Within rigid-ion Morse (force field), SnGeSi<sub>2</sub>O<sub>8</sub> (P1, No. 1) is found to have an average volume per atom of 16.7 Å3/atom. Within SevenNet-l3i5 (machine-learned potential), the neutral O<sub>i</sub> defect in MgZn<sub>2</sub>O<sub>3</sub> (P3m1, No. 156) (36-site supercell, all Δμ = 0 relative to the elemental phases) is found to have an E<sub>f</sub> of 1.67 eV. Within DFT (PBEsol), a (010) film of RuTe<sub>2</sub> (ruthenium ditelluride) (thickness ≈ 13 Å, S substituted for the outermost Te) is found to have an average nearest-neighbor distance of 2.516 angstrom, a height difference Δz between the highest and lowest atoms of 10.52 angstrom and a distance from a substituent to the closest unsubstituted atom of the slab of 2.357 angstrom. Within DFT (r2SCAN), SrPbO<sub>3</sub> (strontium metaplumbate) (Imma, No. 74) (remark: doubtful) is found to have a direction-averaged hole mass m<sub>h</sub> (harmonic mean) of 0.735 mₑ. GaAs (gallium(III) arsenide) was studied in CHGNet 0.3.0 (machine-learned potential), where its average volume per atom equals 23.7 Å3/atom. As measured, it has a volume of 22.59 Å³/atom (diffraction). The neutral V<sub>Si</sub> defect in ε-cobalt monosilicide (cobalt-rich, 32 atoms/cell) was studied in DFT (PBE), where its E<sub>f</sub> equals 1.33 eV. Within HSEsol, the (11-20) surface of ordered Mg<sub>0.5</sub>Zn<sub>0.5</sub>Te (R3m, No. 160) (4.4 Å slab) is found to have an IP of 6.24 eV. The S<sub>B</sub> defect (next to 2 B, 3 Fe and 4 Ni) in FeNiB<sub>2</sub> (Pmn2<sub>1</sub>, No. 31) (1/16 substitution) was studied in r2SCAN+rVV10, where its density of states N(E) averaged over approximately E<sub>F</sub> ± 0.4 eV equals 0.458 states/eV per atom. The (100) surface of CoFe (Cmmm, No. 65) (7.1 Å slab) was studied in DFT (r2SCAN), where its electron work function equals 3.75 eV. Within PBE+D3(BJ), a sheet of HfSSe (P2/m, No. 10) (1-layer slab) is found to have a cleavage energy E<sub>cl</sub> of 0.41 J/m^2. Within DFT (PBE), the neutral V<sub>Ba</sub> defect in Ba<sub>2</sub>ZrTiO<sub>6</sub> (Fm-3m, No. 225) (40-site supercell, all Δμ = 0 relative to the elemental phases) is found to have an E<sub>f</sub> of 8.33 eV. Within TPSS, the Au<sub>Ni</sub> defect in NiIn<sub>2</sub> (I4/mcm, No. 140) (1/8 substitution) (remark: doubtful: it includes the strain energy of another functional's geometry) is found to have a substitutional energy of 0.11 eV. Within PBE+D3(BJ), epsilon-InSe (P-6m2) is found to have an E<sub>f</sub> of -0.48 eV atom⁻¹. Experimentally, InSe (phase not stated) has a formation enthalpy of -28 kcal/mol, or -0.607 eV/atom (298 K). Within DFT (LDA), CdCl2-type NiI2 (R-3m) (remark: not the ground state) is found to have a maximum local spin moment of 1.132 Bohr magnetons. Experimentally, it has an ordered moment of 1.6 μB (for Ni, at 4.2 K). Within TPSS, Sb substituting for P in filled skutterudite LaOs4P12 (Im-3) (1 in 24) (remark: doubtful: it includes the strain energy of another functional's geometry) is found to have a substitutional energy of 1.41 eV. A (111) film of Sc<sub>3</sub>In (~8 Å thick) was studied in DFT (PBE), where its calculated electronic band gap equals 0.00 eV. A neutral W-on-Se antisite in WMoS3Se (R3m) (24-atom cell, from the pure elements) was studied in DFT (PBE) (remark: doubtful: it includes the strain energy of another functional's geometry), where its E<sub>f</sub> equals 5.59 eV. PbSi7 (R3m) was studied in DFT (PBEsol), where its lattice parameter along the a axis equals 3.944 angstrom, its c lattice constant equals 39.13 angstrom, its mass density equals 3.817 g/cm3, its average nearest-neighbor distance equals 2.380 angstrom and its shortest interatomic distance equals 2.331 angstrom. A sheet of Ge<sub>3</sub>H (outermost H replaced by Br) was studied in PBE+D2, where its IP equals 5.39 eV. Within DFT (PBEsol), the (010) surface of PdNiSi<sub>2</sub> (P2<sub>1</sub>/m, No. 11) (5.1 Å slab) is found to have an electron work function of 4.61 eV. Within AM05, the (11-20) surface of Ca<sub>2</sub>PI (R-3m, No. 166) (17.2 Å slab) is found to have an IP of 3.37 eV. Fe<sub>2</sub>CoPt<sub>2</sub>Mn<sub>2</sub>Ni (C2/m, No. 12) was studied in DFT (PBE), where its calculated electronic band gap equals 0.00 eV. GeIn2Te4 (R-3m) was studied in r2SCAN+rVV10, where its density of states N(E) averaged over approximately E<sub>F</sub> ± 0.2 eV equals 0.188 states/eV per atom. The (110) surface of MoRu (Pm-3m) (13.2 Å film) was studied in DFT (PBE) (remark: doubtful: the cells may differ in a second way, such as a distortion that only some of them made, so their differences needn't come from the stated change), where its density of states N(E) averaged over approximately E<sub>F</sub> ± 0.2 eV equals 1.256 states/eV per atom. Within DFT (PBEsol), AgCu2Sn (Pmn21) is found to have an E<sub>f</sub> of 0.03 eV atom⁻¹. Within EAM (force field), the (0001) surface of AuAg<sub>3</sub> (P6<sub>3</sub>/mmc, No. 194) (4.8 Å slab) is found to have a γ<sub>surf</sub> of 0.93 J/m^2. Within HSE06@PBE, the (001) surface of LiGaO<sub>2</sub> (lithium gallium oxide) (P4<sub>1</sub>2<sub>1</sub>2, No. 92) (9.6 Å slab) is found to have a calculated electronic band gap of 4.38 eV. When bulk LiGaO2 (Pna21) is measured, the band gap is 5.2 eV. Within DFT (PBEsol), the (010) surface of ordered Sc<sub>0.5</sub>In<sub>0.5</sub>N (C2/m, No. 12) (6.5 Å slab) is found to have an IP of 4.20 eV. A sheet of MoSeTe (R3m, No. 160) (4 layers thick) was studied in MACE-MPA-0+D3(BJ) (machine-learned potential), where its cleavage energy E<sub>cl</sub> equals 0.62 J/m^2. The (110) surface of 3C-aluminium nitride (15.5 Å slab) was studied in DFT (PBE) (remark: doubtful: it includes the strain energy of another functional's geometry), where its γ<sub>surf</sub> equals 2.38 J/m^2. The neutral S<sub>Se</sub> defect in MgCdSSe (Pmm2, No. 25) (supercell of 32 atoms) was studied in DFT (r2SCAN), where its calculated widest DOS gap near the Fermi level E<sub>F</sub> equals 2.180 eV and its calculated E<sub>LUMO</sub> − E<sub>HOMO</sub> equals 2.180 eV. Within DFT (LDA), the (001) surface of rocksalt cadmium(II) oxide (14.1 Å slab) is found to have a density of states N(E) averaged over approximately E<sub>F</sub> ± 0.2 eV of 0.050 states/eV per atom.